First-principles data

Formula	Symmetry	System	Theory	Remark	Result	measured
Cu2MnSiS4	No. 121	-	LDA	-	largest atomic spin magnetic moment 4.567 μ_B	Cu2MnSiS4 (Pmn21): ordered moment 4.1 μB (for Mn, give or take 0.1, at 2 K, by neutron diffraction, on a powder)
BaMgAu2	-	(11-20) film, about 14 Å thick (on the ordered crystal's own axes), with Ag for the outermost Au	LDA	-	calculated E_g 0.0 eV	-
SnPb5S3Te3	No. 8	-	mBJ	-	strong optical absorption onset E_onset at 10 μm⁻¹ 1.796 eV; reflectivity at 589 nm 49.81 %; n at 589 nm 5.443; extinction coefficient at 589 nm 1.367; n at 193 nm 0.963; extinction coefficient at 193 nm 1.721	-
(110) FeAuSb4 surface	No. 10	12.5 Å film	r2SCAN	-	near-Fermi-level density of states (DOS, window half-width ≈ 0.2 eV) 0.277 states/eV per atom	-
WTiO4	P21	(001) surface, 15.2 Å film	HISS+SOC	-	calculated E_g 0.7 eV	-
Mn3Fe4	C2/m	(100) surface, 8.0 Å film	HISS	doubtful: it includes the strain energy of another functional's geometry	specific surface energy 0.7 J/m2	-
copper(I) tetracyanoborate	No. 215	Sb_Cu, 1 in 4	r2SCAN	-	average distance from the dopant site to its 4 nearest neighbors 2.358 Å; per-atom volume change ΔV/V_0 1.344 %	-
Ca2Co2BC	No. 74	-	r2SCAN	-	mean atomic volume 16 Å³ per atom	-